Within r²SCAN, Ag$_3$ReO$_4$Te in P2$_1$2$_1$2$_1$ is found to have an atomic volume of 22.5 Å^3/atom.
When BiVO4 (Pbcn) is measured, the volume is 13.44 Å³/atom (diffraction). Within r2SCAN+U, tetragonal scheelite BiVO4 in I41/a is found to have an atomic volume of 12.7 Å^3/atom.
Within r2SCAN+rVV10, Na$_2$Zr$_3$O$_2$N$_2$ in P$\bar{3}$m1 is found to have an atomic volume of 14.1 Å^3/atom.
TmRh2P2 in I4/mmm was studied in r²SCAN, where its atomic volume equals 15.1 Å^3/atom.
Within r2SCAN+rVV10, RaHgSe in P4/nmm is found to have an atomic volume of 34.5 Å^3/atom.
YAg$_3$Si$_2$O$_7$ in P6$_3$/m was studied in r²SCAN, where its atomic volume equals 13.8 Å^3/atom.
Within r²SCAN, Ti$_4$SiSb$_2$ in I4/mcm is found to have an atomic volume of 18.6 Å^3/atom.
Within HSE, DyAgS$_2$ in R$\bar{3}$m is found to have an atomic volume of 27.1 Å^3/atom.
Within r²SCAN, PdTi$_5$Te$_{10}$ in Cm is found to have an atomic volume of 27.4 Å^3/atom.
Within r²SCAN, TaNi$_2$Ru in P4/mmm is found to have an atomic volume of 12.9 Å^3/atom.
In experiments on NiB (Cmcm), the volume is 8.02 Å³/atom (diffraction). Within r²SCAN, nickel monoboride (NiB) in Pnma is found to have an atomic volume of 7.9 Å^3/atom.
Zr$_{25}$Pd$_3$Ge$_{12}$ in C2 (NSP calculation) was studied in r²SCAN, where its atomic volume equals 19.9 Å^3/atom.
BiPd3Te3 in P3m1 was studied in r2SCAN+rVV10, where its atomic volume equals 23.1 Å^3/atom.
Sr6La6RhPd24Zn8 in Pm-3m was studied in r²SCAN, where its atomic volume equals 20.3 Å^3/atom.
Within r²SCAN, CaIrAl$_2$ in Cmcm is found to have an atomic volume of 20.1 Å^3/atom.
When ScVO4 (I41/amd) is measured, the volume is 11.79 Å³/atom (296 K, diffraction). scheelite-type scandium orthovanadate was studied in r²SCAN, where its atomic volume equals 10.4 Å^3/atom.
ThPt$_3$ in Pm$\bar{3}$m was studied in r²SCAN, where its atomic volume equals 18.8 Å^3/atom.
Zr$_2$GaN in P6$_3$/mmc was studied in r2SCAN+rVV10, where its atomic volume equals 16.0 Å^3/atom.
Within r2SCAN+U, Ca$_2$AlV$_2$O$_9$ in P2$_1$/m is found to have an atomic volume of 12.5 Å^3/atom.
Within r2SCAN+rVV10, CdInP$_2$ in P$\bar{4}$m2 is found to have an atomic volume of 25.1 Å^3/atom.
Within r2SCAN+rVV10, CH$_3$NH$_3$TlGe$_2$Cl$_6$ in P1 is found to have an atomic volume of 18.5 Å^3/atom.
When KSnPS4 (P21/c) is measured, the volume is 24.97 Å³/atom (100 K, diffraction). KSnPS$_4$ in P2$_1$ was studied in r²SCAN, where its atomic volume equals 26.2 Å^3/atom.
Al31BiSb16As16 in C2 (no spin) was studied in HSEsol, where its atomic volume equals 25.7 Å^3/atom.
Measurements on BiAsO4 (P21/c) find a volume of 13.35 Å³/atom (diffraction). bismuth(III) arsenate (BiAsO$_4$) in I4$_1$/amd was studied in r2SCAN+rVV10, where its atomic volume equals 14.1 Å^3/atom.